ζ-Fe2N-type W2C(111) with a Mo(110) overlayer by r2SCAN+rVV10 → work of interfacial separation per unit area 4.64 J m⁻², interfacial work of adhesion (bounded above by 2γ of the metal) 4.64 J m⁻², equilibrium wetting angle θeq 67.9 degrees, interfacial spacing d 1.64 angstrom
Al2O3(0001) [R-3c] on a Ge2As2Te5(0001) [P-3m1] substrate by r2SCAN+rVV10 with HSE06 band edges → valence-band edge of Al2O3 above that of Ge2As2Te5 -1.91 eV, conduction-band edge of Al2O3 above that of Ge2As2Te5 5.83 eV
Br-doped Cu at 600 K by r2SCAN → grain boundary segregation free energy -1.12 eV, lowest site segregation energy ΔE_seg -1.35 eV, volume change per solute atom 11.8 Å3
ZrTe(10-11) [P-6m2] deposited on Ta3N5(001) [Cmcm] by r2SCAN+rVV10 → minimum interfacial distance 2.19 angstrom, interface dipole -0.0541 eV
Pm-3m PdCu3(110) on Fm-3m Cu(110), fit 3 by r2SCAN+rVV10 → interface separation energy 4.32 J m⁻², minimum interfacial distance 2.54 angstrom, contact potential difference Φ(PdCu3) − Φ(Cu) -0.176 eV
Ta(111) [Im-3m] contact on HfO2(111) [Fm-3m] by r2SCAN+rVV10 with HSE06 band edges (remark: this method failed a lab check: a barrier's change between two metals on one substrate) → barrier height ΦBn 1.78 eV, barrier height ΦBp 3.65 eV
LaBi(100) [Fm-3m] contact on SrCO3(101) [Pnma] by r2SCAN+rVV10 with HSE06 band edges (remark: this method failed a lab check: a barrier's change between two metals on one substrate) → barrier height ΦBn 1.84 eV, barrier height ΦBp 4.56 eV
Fe(110) [Im-3m] contact on OsSb2(010) [Pnnm] by r2SCAN+rVV10 with HSE06 band edges (remark: this method failed a lab check: a barrier's change between two metals on one substrate) → barrier height ΦBn 0.0377 eV, barrier height ΦBp 0.847 eV
CuAlSe2(110) [I-42d] on a LaCrO3(100) [Pnma] substrate by r2SCAN+rVV10 with HSE06 band edges → valence-band edge of CuAlSe2 above that of LaCrO3 1.68 eV, conduction-band edge of CuAlSe2 above that of LaCrO3 -0.416 eV
AuTc in contact with HfSiO4 by r2SCAN (remark: a learned potential made the glass; this method failed a lab check: effective work function on HfO₂) → Φm,eff 4.86 eV
P63/mmc V2AlC(0001) on P21/m TiS3(001) by r2SCAN+rVV10 → minimum interfacial distance 2.25 angstrom, interface dipole 0.113 eV
Pt(100) [Fm-3m] deposited on NiSi3P4(100) [I-42m] by r2SCAN+rVV10 → minimum interfacial distance 2.24 angstrom, interface dipole 0.552 eV
Fm-3m CaO(100) on P42/mmc PtS(001), fit 2 by r2SCAN+rVV10 → interface separation energy 0.388 J m⁻², minimum interfacial distance 3.13 angstrom, interface dipole -0.940 eV
Sr3Al2Sn2 in Immm by r2SCAN → atomic volume 32 Å3/atom [measured: volume 31.21 Å³/atom (diffraction)]
VN(100) [Fm-3m] deposited on ZrSi2(010) [Cmcm] by r2SCAN+rVV10 → interface separation energy 2.40 J m⁻², minimum interfacial distance 2.17 angstrom
R-3m Sb(0001) on P-1 CaGe2O5(10-1) by r2SCAN+rVV10 with HSE06 band edges (remark: this method failed a lab check: a barrier's change between two metals on one substrate) → barrier height ΦBn 0.865 eV, barrier height ΦBp 3.81 eV
MgAg(111) [Pm-3m] contact on Y2SiO5(11-1) [C2/c], lattice match 2 by r2SCAN+rVV10 with HSE06 band edges (remark: this method failed a lab check: a barrier's change between two metals on one substrate) → barrier height ΦBn 1.59 eV, barrier height ΦBp 4.97 eV
BN(100) [F-43m] deposited on CaSnO3(010) [Pnma] by r2SCAN+rVV10 → interface separation energy 2.80 J m⁻², minimum interfacial distance 1.39 angstrom, interface dipole 0.544 eV
BaTiO3(100) [Amm2] on a Rb2P3(011) [Fmmm] substrate by r2SCAN+rVV10 with HSE06 band edges → valence-band edge of BaTiO3 above that of Rb2P3 -3.29 eV, conduction-band edge of BaTiO3 above that of Rb2P3 -1.13 eV
TaC on Si(001) by r2SCAN with HSE06 band edges (remark: this method failed a lab check: a barrier's change between two nitrides or other such compounds on Si or Ge) → barrier height ΦBn 0.386 eV, barrier height ΦBp 0.733 eV
LaMg3(100) [Fm-3m] deposited on Y2MoO6(100) [C2/c] by r2SCAN+rVV10 (remark: this method failed a lab check: work of separation) → interface separation energy 2.26 J m⁻²
2D heterostructure CF/MoSi2N4 by r2SCAN+rVV10 with HSE06 band edges → conduction-band edge of CF above that of MoSi2N4 -0.608 eV
AlSb(110) [F-43m] on a Ba5Sb4(001) [Cmce] substrate by r2SCAN+rVV10 with HSE06 band edges → valence-band edge of AlSb above that of Ba5Sb4 -0.653 eV, conduction-band edge of AlSb above that of Ba5Sb4 0.187 eV
Ba2HfS4(001) [I4/mmm] deposited on Si(100) [Fd-3m], lattice match 4 by r2SCAN+rVV10 → minimum interfacial distance 2.18 angstrom, interface dipole -2.04 eV